Simulation summary

Within HSE06, trigonal BaSr2MgSi2O8 (space group #164) is found to have a computed direct band gap of 6.836 eV. Within HSE06, Al2BP3 (space group P3m1) is found to have a computed direct band gap of 2.121 eV. rhombohedral Na2SrGeCl6 (space group #146) was studied in GW (G0W0 from HSE06), where its computed direct band gap equals 6.517 eV. Within vdW-DF-C09, Cu2InScO4 (space group P2/m) (on the lattice of Cu2InAlO4) is found to have a computed direct band gap of 1.620 eV. Within HSE06, ZrSiC2 (space group R3m) is found to have a computed direct band gap of 1.767 eV. Within HSEsol, Na4Be4AsP3 (space group I4mm) (at 3 GPa) is found to have a computed direct band gap of 2.196 eV. rhombohedral RbRhS2 (space group #166) was studied in MS2, where its computed direct band gap equals 1.794 eV. Within PBEsol+SOC, monoclinic NaSnH (space group #11) (remark: doubtful: the gap is so narrow that the bands may be crossed or inverted) is found to have a computed direct band gap of 0.043 eV. greenockite (CdS) (-1.5% uniaxial strain along [1-100]) was studied in HSE06, where its computed direct band gap equals 1.943 eV. In the lab, unstrained CdS (wurtzite, P63mc) shows a band gap of 2.5 eV. tetragonal MgCdSe2 (space group #115) (+1.5% biaxial strain in the (100) plane) was studied in HSE06, where its computed direct band gap equals 2.214 eV. Within DD-PBE0, rhombohedral ZnBiAsSe (space group #160) is found to have a computed direct band gap of 0.690 eV. trigonal Al2WO6 (space group #162) was studied in r2SCAN+D3(BJ)-ATM, where its computed direct band gap equals 3.270 eV. orthorhombic Li2GeSSe2 (space group #36) was studied in GW (G0W0 from r2SCAN), where its computed direct band gap equals 3.713 eV. Within GW (G0W0 from HSE06), rhombohedral CdCN2 (space group #166) (-1% biaxial strain in the (0001) plane) is found to have a computed direct band gap of 4.317 eV. Within PBEsol, orthorhombic Ga2AlBP4 (space group #38) is found to have a computed direct band gap of 0.879 eV. PbTiF6 (space group Fm-3m) (+3% uniaxial strain along [001]) was studied in HISS, where its computed direct band gap equals 6.171 eV. orthorhombic CsRbLi4BiSb (space group #25) (at 4 GPa) was studied in GW (G0W0 from HSE06), where its computed direct band gap equals 1.938 eV. triclinic Ba2Sr2Ti2Te7Se (space group #1) (at 2 GPa) was studied in r2SCANh, where its computed direct band gap equals 1.557 eV. SnGeO4 (space group I-4m2) (-2.4% biaxial strain in the (001) plane) was studied in evGW@r2SCAN, where its computed direct band gap equals 4.859 eV. Within LAK, InAlSb2 (space group P-4m2) (+1.6% biaxial strain in the (001) plane) is found to have a computed direct band gap of 0.631 eV. Within GW (G0W0 from r2SCAN), tetragonal InGaAl2N4 (space group #121) (-1.2% biaxial strain in the (001) plane) is found to have a computed direct band gap of 3.352 eV. Within B1WC, Sn3AsO4F3 (space group R3) (on the lattice of Sn3PO4F3) is found to have a computed direct band gap of 4.556 eV. Within HSE06, orthorhombic GaAl2N3 (space group #44) is found to have a computed direct band gap of 4.611 eV. As measured, GaAl2N3 (alloy, P63mc) has a band gap of 4.87 eV (film, optical transmittance and reflectance). rhombohedral GaAl4PSb4 (space group #160) (+3% biaxial strain in the (0001) plane) was studied in r2SCAN, where its computed direct band gap equals 0.403 eV.